Calculated properties

Formula & Symmetry & System & Functional & Remark & Result & experiment \\
\hline
IrAuS$_4$ & P2/m & - & PBEsol & - & lowest zone-centre optic mode frequency (negative when imaginary) 73.99 cm-1 & - \\
Pt$_5$S$_5$O$_3$ & Cm & - & PBEsol & - & mean atomic volume 17.1 Å³/atom & - \\
ordered AlAs$_{0.75}$Sb$_{0.25}$ & R3m & +2% strain along the [0001] axis, no transverse cell relaxation & LAK & doubtful & electron effective mass 0.13 mₑ & - \\
CsCl-type nickel monoaluminide & - & - & HISS & - & computed bandgap 0.00 eV & band gap = 0 eV (CsCl structure, metallic, no gap) \\
RuNi3Ti3Al & R3m & - & r2SCAN & - & DOS near E$_F$ (about ±0.2 eV) 0.829 states/eV per atom & - \\
pyrochlore lutetium stannate & - & at 4 GPa & r2SCAN & - & lattice parameter a 10.25 Å; density 8.621 g cm⁻³; average distance from each atom to its closest neighbor 2.087 Å; mean Sn-site bond distance (CN = 6) 2.037 Å & Lu2Sn2O7 (Fd-3m) at ambient pressure: a = 10.292 Å (experimental value quoted from Denisova et al.) \\
KLaSn$_2$O$_6$ & P4/mmm & -1.2% uniaxial strain parallel to [100] & r2SCAN & - & lattice constant c 8.194 Å; density 6.367 g cm⁻³; average distance from each atom to its closest neighbor 2.181 Å; minimum first-shell distance around O 2.009 Å; distance from O to its farthest first-shell neighbor 2.088 Å; average Poisson strain 0.276 % & - \\
Sc$_4$AgNi$_2$Zn & R$\bar{3}$m & - & BEEF-vdW & - & formation energy from the elements -0.37 eV atom⁻¹ & - \\
NbW$_3$SSe$_7$ & Cm & - & r2SCAN+D3(BJ) & - & mean atomic volume 20.5 Å³/atom & - \\
CrFe$_2$Rh & I4/mmm & - & vdW-DF & doubtful: it includes the strain energy of another functional's geometry & formation energy from the elements 0.06 eV atom⁻¹ & - \\
Ti$_3$PbO & Pm$\bar{3}$m & - & SevenNet-0 (machine-learned potential) & - & mean atomic volume 15.1 Å³/atom & - \\
hcp cadmium metal & - & at 1.5 GPa & PBEsol & - & DOS near E$_F$ (about ±0.2 eV) 0.266 states/eV per atom & - \\
InGaAl4As4P2 & Cm & on the lattice of InGaAl4Sb4P2 & B3PW91 & - & E$_{onset}$ (α = 10 μm⁻¹) 2.666 eV; optical reflectance for 589 nm light 30.27 %; RI at 589 nm 3.425; k at 589 nm 0.259; RI at 193 nm 1.615; k at 193 nm 2.646 & - \\
Cu2MgCl4 & Aem2 & at 2 GPa & PBEsol & - & computed minimum direct energy gap 1.286 eV & - \\
RbLiIrCl6 & P-31m & - & r2SCAN & - & density 3.578 g cm⁻³; average distance from each atom to its closest neighbor 2.531 Å; lattice parameter a 6.257 Å; lattice constant c 13.62 Å & - \\
HfMoSn$_2$S$_8$ & C2/m & - & PBEsol & - & formation energy from the elements -0.69 eV atom⁻¹ & - \\